Calculations on anatase (TiO$_2$) with vdW-DF3-opt2 yield an E$_{form}$ of -3.26 eV/atom. In the lab, it shows a formation enthalpy of -938.7 kJ/mol (anatase, 298 K). Calculations on GdNO$_5$H$_2$ (space group P2$_1$) with revPBE (remark: it relaxed far from the starting structure) yield an E$_{form}$ of -1.34 eV/atom. Calculations on orthorhombic perovskite FeTbO$_3$ with r²SCANh yield an E$_{form}$ of -2.91 eV/atom. When it is measured, the formation enthalpy is -1384 kJ/mol (compiled experimental thermochemistry). With HSEsol, we obtain for CdCeCsSe$_3$ (space group Cmcm) an E$_{form}$ of -1.61 eV/atom. With PBE+D3, we obtain for monoclinic Ga$_2$S$_3$ an E$_{form}$ of -0.70 eV/atom. In the lab, it shows a formation enthalpy of -122.8 kcal/mol (298 K). Calculations on rock salt LaN (space group Fm$\bar{3}$m) with SCAN yield an E$_{form}$ of -1.54 eV/atom. As measured, it has a formation enthalpy of -71 kcal/mol (298 K). With BLYP, we obtain for Heusler Ni2TiGa (space group Fm-3m) an E$_{form}$ of -0.47 eV/atom. In experiments on Ni2TiGa (Fm-3m), the formation enthalpy is -170 kJ/mol (298 K, direct reaction calorimetry). With optB88-vdW, we obtain for EuSe$_2$ (space group I4/mcm) an E$_{form}$ of -1.45 eV/atom. Calculations on Ba2HgS5 (space group Pnma) with LDA yield an E$_{form}$ of -1.24 eV/atom. With RPA, we obtain for B11 AgTi (space group P4/nmm) (structure from r2SCAN relaxation) (remark: from hcp Ti) an E$_{form}$ of -0.05 eV/atom. In the lab, it shows a formation enthalpy of -3.199 kJ/mol (powder, direct synthesis calorimetry). With revPBE+D3, we obtain for pyrochlore Hf$_2$La$_2$O$_7$ (space group Fd$\bar{3}$m) an E$_{form}$ of -3.51 eV/atom. With revPBE+D3, we obtain for CeTl$_2$P$_2$S$_7$ (space group P2$_1$/c) (remark: D3 may have made this false; it relaxed far from the starting structure) an E$_{form}$ of -0.82 eV/atom. With HSE06+D3, we obtain for AlCuTe$_2$ (space group I$\bar{4}$2d) an E$_{form}$ of -0.41 eV/atom. Calculations on orthorhombic SiP (space group Cmc21) with r²SCAN0 yield an E$_{form}$ of -0.20 eV/atom. In experiments on it, the formation enthalpy is -61.9 kJ/mol (298 K). With r²SCANh, we obtain for Fe3Al2Si3O12 (space group Ia-3d) an E$_{form}$ of -2.67 eV/atom. In experiments on it, the formation enthalpy is -5264.7 kJ/mol (almandine, 298 K). Calculations on FeGeO$_6$H$_6$ (space group P1) with PBE+U yield an E$_{form}$ of -1.42 eV/atom. With AM05, we obtain for BeBr2 (space group Ibam) (remark: it relaxed far from the starting structure) an E$_{form}$ of -1.02 eV/atom. Experimentally, it has a formation enthalpy of -88 kcal/mol. With PBE, we obtain for La3Si2 (space group P4/mbm) an E$_{form}$ of -0.63 eV/atom. Calculations on Heusler MnCo$_2$Si with LAK yield an E$_{form}$ of -0.32 eV/atom. Measurements on it find a formation enthalpy of -169 kJ/mol, or -0.439 eV per atom (at 298 K, by direct synthesis calorimetry). With revTPSS, we obtain for AlB2-type CrB$_2$ (space group P6/mmm) an E$_{form}$ of -0.41 eV/atom. In the lab, it shows a formation enthalpy of -30 kcal/mol, or -0.434 eV/atom (298 K). With r²SCAN+rVV10, corrected for spin-orbit coupling, we obtain for Eu2W3O12 (space group C2/c) an E$_{form}$ of -2.69 eV/atom. With HSE06+D3, we obtain for Ru$_2$CeSi$_2$ (space group I4/mmm) an E$_{form}$ of -1.12 eV/atom. Calculations on BaZnP2O7 (space group P-1) with HSEsol yield an E$_{form}$ of -2.61 eV/atom. Calculations on alpha-V$_2$C with r2SCAN yield an E$_{form}$ of -0.56 eV/atom. As measured, V2C (phase not stated) has a formation enthalpy of -147.5 kJ/mol (298 K).